DFT results

Q: What does PBEsol+DMFT give for TaPd₆Sb (P4/mmm)?
A: The theoretical energy gap is 0.00 eV.

Q: What does DFT-HSE06 give for BaSrAs2O6 (Cm)?
A: The theoretical energy gap is 2.31 eV.

Task: estimate the mTASK result for Mg2Zn3Se5 (Imm2).
Answer: theoretical energy gap 3.66 eV

Task: estimate the DFT-PBEsol result for NiWO4 (P2/c).
Answer: theoretical energy gap 0.31 eV
As measured, it has a band gap of 3.0 eV (monoclinic wolframite, powder, 300 K, optical absorption).

Task: estimate the TASK result for WSnS₄ (Cm).
Answer: theoretical energy gap 0.00 eV

Task: estimate the M06-SX result for AuSbS₂ (Pnma).
Answer: theoretical energy gap 1.68 eV

Q: What does DFT-HSE06 give for Cu₂MnHfS₄ (I-42m) (+2% biaxial strain in the (010) plane)?
A: The theoretical energy gap is 2.62 eV.

Task: estimate the DFT-HSE06 result for SrMn₂Te₃ (P-3m1) (remark: not the ground state).
Answer: theoretical energy gap 1.13 eV

Task: estimate the DSH result for BaZrN₂ (P4/nmm) (+1.5% uniaxial strain along [001]).
Answer: theoretical energy gap 2.40 eV
Measurements on unstrained BaZrN2 (P4/nmm) find a band gap of 1.97 eV (polycrystal, optical absorption edge).

Task: estimate the TASK result for thallium(I) arsenate (Tl₃AsO₄) (P-43n).
Answer: theoretical energy gap 2.66 eV

Q: What does vdW-DF3-opt2 give for Zr₂Co₂Ag (P4/mbm)?
A: The theoretical energy gap is 0.00 eV.

Q: What does r²SCAN+D4 give for γ-magnesium hydride (+1.6% uniaxial strain along [010], other dimensions held)?
A: The theoretical energy gap is 4.37 eV.

Task: estimate the DFT-HSE06 result for Cs₂KSnOF₅ (I4mm) (-2.4% uniaxial strain along [110], other dimensions held).
Answer: theoretical energy gap 4.78 eV

Task: estimate the r²SCANh result for Ga4Al2PSb5 (R3) (-1.5% biaxial strain in the (10-10) plane).
Answer: theoretical energy gap 0.73 eV

Task: estimate the rSCAN result for Pb₂HfO₄ (I4/mmm).
Answer: theoretical energy gap 2.21 eV

Task: estimate the DFT-HSE06 result for antifluorite dimagnesium carbide (-0.75% biaxial strain in the (001) plane).
Answer: theoretical energy gap 1.40 eV